K2 Li1 O4 V1 (C2/m, no. 12) by DFT-r2SCAN → volume 15.0 Å³ per atom; vs experimental value: volume = 15.24 Å³/atom (diffraction)
Ba1 Be1 F4 (Pnma, no. 62) by the RPA on formation and cohesion (on r²SCAN's orbitals) → cohesive energy by the RPA 5.21 eV per atom, formation energy by the RPA -3.90 eV per atom